At the HSE06 level, a neutral Mg-on-Zn antisite (site 1 of 2) in MgZn3Si2O8 (C2) (28-atom cell) shows a calculated widest gap in the density of states around EF of 5.169 eV and a calculated gap between the highest occupied and lowest unoccupied levels of 5.169 eV.

According to optB88-vdW, ordered GaTe0.25Se0.75 (P6_3mc, no. 186) has a calculated widest gap in the density of states around EF of 0.623 eV and a calculated gap between the highest occupied and lowest unoccupied levels of 0.623 eV.

According to r²SCAN, Na substituting for Hg in cinnabar (HgS) (P3221) (1 in 12) has a calculated widest gap in the density of states around EF of 1.468 eV and a calculated gap between the highest occupied and lowest unoccupied levels of 0.000 eV. Measurements on undoped HgS (α, P3121) find a band gap of 2.03 eV (direct).

According to optB88-vdW, a Cd atom occupying a Cu lattice site in YCuSnS3 (Ama2, no. 40) (1 in 6) has a calculated widest gap in the density of states around EF of 1.403 eV and a calculated gap between the highest occupied and lowest unoccupied levels of 0.000 eV.

At the PBEsol+U level, a vanadium atom occupying a Zr lattice site in Zr2N2O (Immm, no. 71) (under +3% of biaxial strain in the (100) plane (on the ordered crystal's own axes), 25% V) (remark: doubtful) shows a calculated widest gap in the density of states around EF of 1.226 eV.

At the vdW-DF2 level, a Hf atom occupying a Sb lattice site in Rb3SbF6 (R3, no. 146) (1 in 4) shows a calculated widest gap in the density of states around EF of 4.274 eV and a calculated gap between the highest occupied and lowest unoccupied levels of 0.000 eV.

According to rVV10, a Zr atom occupying a Nb lattice site in NbI5 (P2_1/c, no. 14) (12.5% Zr) has a calculated widest gap in the density of states around EF of 0.371 eV and a calculated gap between the highest occupied and lowest unoccupied levels of 0.000 eV. Experimentally, undoped NbI5 (phase not stated) has a band gap of 1.0 eV.

According to r2SCAN+SOC, GaBPSb (P3m1, no. 156) has a calculated widest gap in the density of states around EF of 0.747 eV and a calculated gap between the highest occupied and lowest unoccupied levels of 0.747 eV.

At the SOGGA level, a neutral F interstitial in MgCd2Zn3S6 (Cm) (36-atom cell) shows a calculated widest gap in the density of states around EF of 1.737 eV and a calculated gap between the highest occupied and lowest unoccupied levels of 0.000 eV.

At the r2SCAN+rVV10 level, a neutral Rb interstitial in Cs2RbFeF6 (Fm-3m) (30-atom cell) shows a calculated widest gap in the density of states around EF of 2.418 eV and a calculated gap between the highest occupied and lowest unoccupied levels of 0.000 eV.

At the HSE06 level, ordered W0.5Mo0.5Se2 (P-6m2, no. 187) shows a calculated widest gap in the density of states around EF of 1.435 eV and a calculated gap between the highest occupied and lowest unoccupied levels of 1.435 eV. In the lab, W0.5Mo0.5Se2 (monolayer, P63/mmc) shows an optical gap of 1.65 eV (monolayer, 12 K, photoluminescence).

At the r2SCAN0 level, a Mg atom occupying a Li lattice site in LiCl2 (P-1, no. 2) (1 in 8) (remark: doubtful) shows a calculated widest gap in the density of states around EF of 3.562 eV.

At the HSE06 level, Ag3PSe4 (Pmn21) shows a calculated widest gap in the density of states around EF of 1.430 eV and a calculated gap between the highest occupied and lowest unoccupied levels of 1.430 eV.

At the PBE0 level, a W atom occupying a Sc lattice site in hexagonal delafossite ScCuO2 (1 in 8) shows a calculated widest gap in the density of states around EF of 2.687 eV, a calculated gap between the highest occupied and lowest unoccupied levels of 2.687 eV, a cell spin magnetic moment of 3 μB and a maximum local spin moment of 2.254 μB. In the lab, undoped ScCuO2 (phase not stated) shows an optical gap of 3.3 eV.

According to PBE0+SOC, HfTiS2Se2 (C2/m) has a calculated widest gap in the density of states around EF of 1.114 eV and a calculated gap between the highest occupied and lowest unoccupied levels of 1.114 eV.

At the OFR2 level, a Sr atom occupying a Ba lattice site (site 1 of 2) in Ba3W2O9 (R-3m, no. 166) (1 in 12) shows a calculated widest gap in the density of states around EF of 2.841 eV and a calculated gap between the highest occupied and lowest unoccupied levels of 2.841 eV.